DFT results

Measurements on BaTiO3 (P4mm) find a band gap of 3.3 eV (n-type). rhombohedral BaTiO3 [R3m] was studied in DD-RSH-CAM, where its computed VBM–CBM gap equals 5.1 eV.
WIn$_6$O$_{12}$ [R$\bar{3}$, no. 148] (uniaxially strained by -2.4% along [0001]) was studied in DFT-LDA, where its computed VBM–CBM gap equals 2.1 eV.
Experimentally, Hf0.5Ti0.5O2 (orthorhombic, Pbcn) has an optical gap of 3.42 eV (film, annealed, indirect allowed transition, XPS Hf:Ti 0.38:0.62, optical absorption). ordered Hf$_{0.5}$Ti$_{0.5}$O$_2$ [P2/c, no. 13] (in the unit cell of HfZrO$_4$) was studied in HSE06 hybrid DFT, where its computed VBM–CBM gap equals 4.2 eV.
Within DFT (PBEsol), AlTaTiN [P$\bar{6}$m2, no. 187] is found to have a computed VBM–CBM gap of 0.0 eV.
Co$_2$SrGe$_2$ [Fmmm, no. 69] was studied in HSE06 hybrid DFT, where its computed VBM–CBM gap equals 0.0 eV.
Within SCAN0, Ga$_2$InN$_3$ [Imm2, no. 44] (external pressure of 2.5 GPa) is found to have a computed VBM–CBM gap of 2.8 eV.
BeCd3S2Se2 [R3m] (on the lattice of BeZn3S2Se2) was studied in HSE06 hybrid DFT, where its computed VBM–CBM gap equals 2.5 eV.
Zn$_2$ZrY [Fm$\bar{3}$m, no. 225] was studied in HISS, where its computed VBM–CBM gap equals 0.0 eV.
ordered Mg$_{0.5}$Zn$_{0.5}$Se [P$\bar{4}$m2, no. 115] (+2.25% biaxial strain parallel to (001)) was studied in DD-RSH-CAM, where its computed VBM–CBM gap equals 3.2 eV.
Hg3In3As2PSe3 [Cm] (+4.5% biaxial strain in the (010) plane, other dimensions held) was studied in HISS+SOC, where its computed VBM–CBM gap equals 0.3 eV.
MgY2Co2 [Immm] (at 1.5 GPa) was studied in HSE06 hybrid DFT, where its computed VBM–CBM gap equals 0.0 eV.
SnAg$_2$MgSe$_4$ [I$\bar{4}$2m, no. 121] was studied in r2SCAN meta-GGA, where its computed VBM–CBM gap equals 0.5 eV.
Within HSE06 hybrid DFT, LiBSiS$_4$ [I$\bar{4}$, no. 82] is found to have a computed VBM–CBM gap of 4.1 eV.
In4SiGeS2Te4 [Amm2] (at 0.5 GPa) was studied in HSE06 hybrid DFT, where its computed VBM–CBM gap equals 0.0 eV.
As measured, MoIr (Pmma) has a band gap of 0 eV (a metal, no gap). Within DFT-LDA, B19 MoIr [Pmma] is found to have a computed VBM–CBM gap of 0.0 eV.
CaAl$_2$O$_4$ (monocalcium aluminate) [P2$_1$/m, no. 11] (uniaxially strained by -1.2% along [100]) was studied in B1WC, where its computed VBM–CBM gap equals 6.6 eV.
Within evGW0@r2SCAN, CsYIn2I4Br2 [P1] (-1% uniaxial strain along [001]) is found to have a computed VBM–CBM gap of 4.1 eV.
Within r2SCAN-L, InLiCs$_2$Cl$_6$ [P$\bar{3}$m1, no. 164] is found to have a computed VBM–CBM gap of 3.9 eV.
KAsTe$_2$ [R3m, no. 160] was studied in AK13, where its computed VBM–CBM gap equals 1.3 eV.
In experiments on MgSnN2 (alloy, Fm-3m), the band gap is 2.3 eV. MgSnN$_2$ (magnesium tin nitride) [R3m, no. 160] was studied in r2SCAN meta-GGA (remark: doubtful: the gap is so narrow that the bands may be crossed or inverted), where its computed VBM–CBM gap equals 0.0 eV.
Within r2SCAN meta-GGA, monoclinic AgCuGa₂Te₃S [Cm] (remark: doubtful: the gap is so narrow that the bands may be crossed or inverted) is found to have a computed VBM–CBM gap of 0.1 eV.
Within DD-r2SCANH, LuBa$_2$PO$_6$ [Fm$\bar{3}$m, no. 225] is found to have a computed VBM–CBM gap of 7.2 eV.
Ta$_2$SrBa$_3$O$_9$ [P$\bar{3}$m1, no. 164] was studied in r2SCAN+D3(BJ)-ATM, where its computed VBM–CBM gap equals 4.0 eV.
TiMg$_6$O$_8$ [Fm$\bar{3}$m, no. 225] (uniaxially strained by -0.75% along [001]) was studied in HSE06 hybrid DFT, where its computed VBM–CBM gap equals 5.5 eV.